Simulation summary

crystal	space group	system	theory	remark	result	experiment
KTaO3	C2/c	neutral Ta vacancy (4-fold site), 40-atom cell	r²SCANh	-	calculated max. energy gap near E_F 2.726 eV; calculated HOMO-LUMO gap 0.104 eV; net magnetic moment of the simulation cell (spin only) 1 μB; largest local spin magnetic moment μ_spin 0.660 μB	undoped KTaO3 (perovskite): band gap = 3.5 eV (indirect)
CsRbLi₄Sb₂	Pmm2	neutral Rb self-interstitial, 32-atom cell	LDA	-	calculated max. energy gap near E_F 0.533 eV; calculated HOMO-LUMO gap 0.000 eV	-
ordered Sn₀.₅Ge₀.₀₆₂₅Si₀.₄₃₇₅	P4̄	neutral Si self-interstitial, 32-atom cell	HSE06	-	calculated max. energy gap near E_F 0.298 eV; calculated HOMO-LUMO gap 0.298 eV	-
Pm₂O₃	P3̄m1	neutral vacant Pm site, 30-atom cell	PBEsol	4f levels left out; 4f moments left out	calculated max. energy gap near E_F 3.988 eV; calculated HOMO-LUMO gap 0.000 eV	-
rhombohedral BaTiO3	R3m	Cu substituting for Ti, 1 in 9	r²SCAN+D3(BJ)-ATM	-	calculated max. energy gap near E_F 1.701 eV; calculated HOMO-LUMO gap 0.000 eV	BaTiO3 (P4mm): band gap = 3.3 eV (n-type)
ScVO₄	P2/c	-	DD-RSH-CAM	-	calculated max. energy gap near E_F 4.529 eV; calculated HOMO-LUMO gap 4.529 eV	ScVO4 (I41/amd): optical gap = 3.49 eV (77 K, lowest band of the luminescence excitation spectrum)
HgC₄N₂H₄Br₂	C2/m	-	M05-2X	-	calculated max. energy gap near E_F 6.008 eV; calculated HOMO-LUMO gap 6.008 eV	-
Ba₂SrPbSe₄	P2/m	-	r²SCAN	-	calculated max. energy gap near E_F 2.525 eV; calculated HOMO-LUMO gap 2.525 eV	-
B₃N₂As	I4̄m2	-	mTASK	-	calculated max. energy gap near E_F 1.405 eV; calculated HOMO-LUMO gap 1.405 eV	-
InAlS₃	P6₃/mmc	neutral vacant In site, 30-atom cell	revTPSS	doubtful: the moment doesn't fit the electron count, so bands are partly filled on this k-mesh	calculated max. energy gap near E_F 1.402 eV; calculated HOMO-LUMO gap 0.000 eV	-
wolframite-type ScTaO₄	-	Ce substituting for Sc, 1 in 4	HSE06	-	calculated max. energy gap near E_F 3.195 eV; calculated HOMO-LUMO gap 2.418 eV; net magnetic moment of the simulation cell (spin only) 1 μB; largest local spin magnetic moment μ_spin 0.974 μB	-
K2Sb2SeTe3	P1	-	DD-RSH-CAM	-	calculated max. energy gap near E_F 1.849 eV; calculated HOMO-LUMO gap 1.849 eV	-
ZnInNO	Pmc2₁	neutral vacant O site, 32-atom cell	HISS	-	calculated max. energy gap near E_F 2.096 eV; calculated HOMO-LUMO gap 2.096 eV	-
Rb2CdGe	Cmcm	Sb substituting for Ge, 1 in 8	HSE06	-	calculated max. energy gap near E_F 0.410 eV; calculated HOMO-LUMO gap 0.000 eV	-
RbSbS₂	P1̄	Pb substituting for Sb (site 2 of 2), 12.5% Pb	HSE06	-	calculated max. energy gap near E_F 1.426 eV; calculated HOMO-LUMO gap 1.046 eV; net magnetic moment of the simulation cell (spin only) 1 μB; largest local spin magnetic moment μ_spin 0.212 μB	-
ordered AlP₀.₅Sb₀.₅	Cm	-	HSE06	-	calculated max. energy gap near E_F 1.357 eV; calculated HOMO-LUMO gap 1.357 eV	-
Ga₆PAs₅	R3	neutral P-on-As antisite (site 1 of 3), 24-atom cell	GW (G₀W₀@r²SCAN)	-	calculated max. energy gap near E_F 1.641 eV; calculated HOMO-LUMO gap 1.641 eV	-
ordered Zr₀.₇₅Ti₀.₂₅O₂	Cmmm	Bi substituting for Zr (site 1 of 2), 1 in 6	HSE06	-	calculated max. energy gap near E_F 2.012 eV; calculated HOMO-LUMO gap 0.000 eV	-
Ba₂RuInO₆	Fm3̄m	Hg substituting for In, 1 in 4	HSE06	not the ground state; doubtful: the moment doesn't fit the electron count, so bands are partly filled on this k-mesh	calculated max. energy gap near E_F 1.793 eV; calculated HOMO-LUMO gap 0.000 eV; net magnetic moment of the simulation cell (spin only) 12.25 μB; largest local spin magnetic moment μ_spin 2.131 μB	-
NaICl₂	R3̄m	-	GW (G₀W₀@r²SCAN)	-	calculated max. energy gap near E_F 4.159 eV; calculated HOMO-LUMO gap 4.159 eV	-
Ba₂WMoO₈	I4̄	N substituting for O (next to 1 W), 1 in 16	r²SCAN	-	calculated max. energy gap near E_F 2.459 eV; calculated HOMO-LUMO gap 1.112 eV	-
KTlS₃	Cc	N substituting for S (next to 2 S), 1 in 18	DD-RSH-CAM	-	calculated max. energy gap near E_F 1.998 eV; calculated HOMO-LUMO gap 1.998 eV; net magnetic moment of the simulation cell (spin only) 1 μB; largest local spin magnetic moment μ_spin 0.463 μB	-
CdGa₂SiO₆	P3̄m1	neutral Cd-on-Ga antisite, 40-atom cell	r²SCAN+D3(BJ)-ATM	-	calculated max. energy gap near E_F 1.313 eV; calculated HOMO-LUMO gap 0.000 eV	-
Sr₂CuF₆	Cmce	neutral vacant Sr site, 36-atom cell	HSE06	doubtful	calculated max. energy gap near E_F 4.715 eV; net magnetic moment of the simulation cell (spin only) 2 μB	-